Crystal	Space group	System	Method	Remark	Magnetic moment per atom [μ_B/atom]	expt.
Ni4Co3Fe3	P4mm, #99	+2% strain applied along the [001] axis	PBE	-	1.5	unstrained Ni4Co3Fe3 (alloy, Fm-3m): saturation moment per atom 1.459 μB (saturation magnetisation from 60-300 K extrapolated to 0 K)
Co	Fm-3m	-	PBEsol	-	1.6	saturation moment per atom 1.7 μB (fcc, approximate value)
V2SnLiF9	C2/c, #15	-	r²SCAN	-	0.3	-
MnCo3Fe4	Cmmm, #65	-	PBE	-	2.2	-
Ti2NbHfO8	Pm, #6	-	RPBE	-	0.1	-
C14 Laves phase Fe2Nb	-	-3% (0001) biaxial strain	PBE	doubtful	0.2	-
Co4CaSrO8	Imm2, #44	-	r²SCAN	-	0.0	-
VGaSe4	Cmmm, #65	-	PBEsol	-	0.0	-
ramsdellite MnO2	-	-	PBE	-	0.0	-
BaMn2SnO6	P4/mmm	at 6 GPa	r²SCAN	-	0.6	-
CuNi2Ir	Cmcm, #63	-	PBE	doubtful	0.2	-
Au2Mn	I4/mmm, #139	+0.8% (001) biaxial strain	vdW-DF-cx	-	1.3	unstrained Au2Mn (I4/mmm): saturation moment per atom 1.16 μB (in a saturating field, field-induced ferromagnetic state, above 20 kOe)
Ni3Co3Mn2	P4mm, #99	-	PBE	doubtful	1.3	-
VMoS3Te	-	two-dimensional structure, isotropic in-plane strain of -2.4%	PBEsol	-	0.0	-
HfCrAgS4	P2/m, #10	-	LDA	doubtful: the k-mesh, or the interpolation on it, may be too coarse	0.4	-
Ti2NiMgO6	R3, #146	-	revPBE	-	0.2	-
TlBiCr2O6	Pmm2	-	HSE06	-	0.4	-
Cr2CN	R-3m, #166	magnetic moments reversed on every other (0001) plane	PBEsol	-	0.0	-
Hf2Cu2MnF14	P1, #1	-	PBE+U	-	0.4	-
Fe3Ni2	C2/m	-0.75% uniaxial strain along [001]	PBE	-	1.8	unstrained Fe0.6Ni0.4 (alloy, Fm-3m): saturation moment per atom 1.8 μB (experimental value quoted from Swartzendruber et al.)
MnHfBa2O6	P4/mmm, #123	-	rSCAN	not the ground state	0.3	-
L12 PdNi3	-	-	PBEsol	-	0.6	Ni0.75Pd0.25 (alloy, Fm-3m): saturation moment per atom 0.59 μB
Zn3Mn	P4/mmm, #123	+1.6% (001) biaxial strain	PBEsol	-	0.0	-
PdCo	P-6m2, #187	-	PBE	-	1.1	PdCo (phase not stated): saturation moment per atom 1.16 μB